{"formula": "ThHg3", "sg": "Pm-3m, no. 221", "lab value": "ThHg3 (Ni3Sn type, P63/mmc): density = 14.39 g/cm³ (calculated from X-ray lattice parameters)", "xc": "r2SCAN", "crystal density [g/cc]": 13.52, "energy relative to the most stable decomposition products [meV/atom]": 83, "cohesive energy E_c [eV/atom]": 2.06, "D(E_F) [per eV per atom]": 0.86}
{"formula": "skutterudite RhSb3", "lab value": "linear thermal expansion coefficient = 12.7 10⁻⁶/K (skutterudite)", "xc": "PBEsol", "average linear CTE at 300 K from full quasi-harmonic PBEsol calculations [ppm/K]": 7.2, "proportion of the expansion from γ > 0 modes offset by γ < 0 modes at 300 K in PBEsol [%]": 3}
{"formula": "FrRb2GeF7", "sg": "P4/mbm, no. 127", "xc": "r2SCAN", "crystal density [g/cc]": 4.95, "energy relative to the most stable decomposition products [meV/atom]": -4}
{"formula": "UScC2", "sg": "R-3m, no. 166", "case": "wavelength: 633, thickness: 10", "xc": "PBEsol, for the best-conducting or the mean polarisation", "remark": "above a zero of ε1 at 1.01 eV that is too damped to count", "lowest plasmon energy ħω_p (highest-conductivity or averaged polarization) [eV]": 17.53}
{"formula": "K2PdBr4", "sg": "P4/mmm, no. 123", "lab value": "optical gap = 1.82 eV (single crystal, 8 K, optical absorption)", "xc": "HSE06", "calculated VBM–CBM gap [eV]": 2.49}
{"formula": "TlHF2", "sg": "I4/mcm, no. 140", "xc": "r2SCAN", "average volume per atom [Å^3/atom]": 15.3}
{"formula": "cadmium dolomite (Mg0.5Cd0.5CO3)", "xc": "HSE06", "calculated direct band gap [eV]": 6.51}
{"formula": "double perovskite Sr2CaUO6", "xc": "Boltzmann equation in r²SCAN", "relative coherence contribution to the lattice thermal conductivity at 300 K (BTE, r2SCAN) [%]": 12, "BTE-calculated mean phonon thermal conductivity κ_ph at 300 K using the r²SCAN functional [W/(m·K)]": 2.98}
{"formula": "Ga5Sn2As7I2", "sg": "Imm2, no. 44", "xc": "r²SCAN+rVV10", "crystal density [g/cc]": 5.30, "energy relative to the most stable decomposition products [meV/atom]": 45, "cohesive energy E_c [eV/atom]": 3.24}
{"formula": "CsAu(IO3)4", "sg": "C2", "lab value": "volume = 17.16 Å³/atom (293 K, diffraction)", "xc": "r2SCAN", "average volume per atom [Å^3/atom]": 17.6}
{"formula": "Nb2CoGa8", "sg": "P4/mmm, no. 123", "xc": "r²SCAN, from the Fermi surface", "average plasma frequency ω_p [eV]": 4.83}
{"formula": "K4CuCl3", "sg": "Pm-3m, no. 221", "xc": "r²SCAN+rVV10", "average electron effective mass [m0]": 0.75}
{"formula": "SnF2", "sg": "P4/nmm", "xc": "r²SCAN+rVV10", "net magnetic moment μ [μB per atom]": 0.00}
{"formula": "LaCoBeP2", "sg": "I-4m2", "xc": "r2SCAN", "net magnetic moment μ [μB per atom]": 0.00}
{"formula": "Li3Pd2Bi2", "sg": "R3m", "xc": "PBEsol", "net magnetic moment μ [μB per atom]": 0.00}
{"formula": "PrDyO2Te", "sg": "P4/nmm, no. 129", "xc": "r2SCAN", "remark": "4f moments left out", "net magnetic moment μ [μB per atom]": 0.00}
{"formula": "Be3AlN3", "sg": "R3m", "xc": "r2SCAN", "static relative permittivity": 14.3}
{"formula": "cubic perovskite ThTaN3", "xc": "r2SCAN", "crystal density [g/cc]": 11.41, "energy relative to the most stable decomposition products [meV/atom]": 227, "cohesive energy E_c [eV/atom]": 7.11}
{"formula": "BaTeS2", "sg": "P-42_1m, no. 113", "xc": "r²SCAN+rVV10", "net magnetic moment μ [μB per atom]": 0.00}
{"formula": "KIO3", "sg": "Pna2_1, no. 33", "xc": "G₀W₀@r²SCAN (with r²SCAN's spin-orbit coupling added)", "calculated direct bandgap E_g,dir (G0W0 with SOC) [eV]": 5.35, "calculated offset of the smallest direct gap above the band gap in G0W0 with SOC [eV]": 0.00}
{"formula": "HfTaHg5Te", "sg": "P4/nmm", "xc": "r²SCAN+rVV10, from the Fermi surface", "average plasma frequency ω_p [eV]": 3.18}
{"formula": "YSb", "sg": "P6_3/mmc, no. 194", "xc": "r2SCAN", "net magnetic moment μ [μB per atom]": 0.00}
{"formula": "SrPtSb-type BaPtAs", "xc": "r²SCAN, from the optical spectrum", "Drude plasma frequency [eV]": 4.41}
{"formula": "MgZr2N3", "sg": "I4/mmm, no. 139", "xc": "r2SCAN", "ΔH_f [eV/atom]": -1.72}
{"formula": "ZrNbRh6", "sg": "P63/mmc", "xc": "r2SCAN", "net magnetic moment μ [μB per atom]": 0.00}
{"formula": "Sc3HgO", "sg": "Pm-3m, no. 221", "xc": "r2SCAN", "net magnetic moment μ [μB per atom]": 0.00}
{"formula": "ilmenite-type LiTaO3", "lab value": "LiTaO3 (R3c): refractive index = 2.175 (single crystal, at 589 nm), size of the birefringence = 0.006 (single crystal, at 589 nm)", "xc": "HSE06, on the structure from PBE0, of the electrons alone, at long wavelengths", "refractive index n (HSE06)": 1.916, "optical birefringence from the HSE06 hybrid functional": 0.291}
{"formula": "SrAl2Se4", "sg": "Cccm", "xc": "r2SCAN", "ε_∞": 4.89, "min. optical phonon freq. (Γ point) [cm-1]": 49, "maximum zone-center phonon frequency with LO-TO splitting [cm-1]": 436, "dielectric factor 1/ε∞ − 1/ε0 in the Fröhlich coupling": 0.0912}
{"formula": "P4O9", "sg": "Pm, no. 6", "case": "gap: own, wavelength: 589, thickness: 500", "xc": "r²SCAN with independent particles and r²SCAN's gap, at 589 nm", "index of refraction at λ = 589 nm (if hν is below the direct bandgap)": 1.76, "birefringence Δn at 589 nm for a photon energy below the direct gap": 0.164}
{"formula": "RbBiTi2O6", "sg": "P4/mmm, no. 123", "xc": "r²SCAN+rVV10", "net magnetic moment μ [μB per atom]": 0.00}
{"formula": "K2Au3Tl", "sg": "Pmma, no. 51", "xc": "a sum over the Fermi surface (r²SCAN on LDA's structure, without spin-orbit coupling)", "average plasma frequency ω_p [eV]": 2.19, "minimum plasma energy ħω_p over all directions [eV]": 1.90, "intraband plasma frequency maximised over crystal directions [eV]": 2.67, "Fermi velocity (RMS average) [10⁵ m/s]": 7.36, "ρλ figure of merit [10⁻¹⁶ Ω m²]": 78.2, "minimum ρλ over the transport axes [10⁻¹⁶ Ω m²]": 57.0}
{"formula": "GeBrCl", "sg": "Pmn2_1, no. 31", "xc": "optB88-vdW", "average volume per atom [Å^3/atom]": 28.1}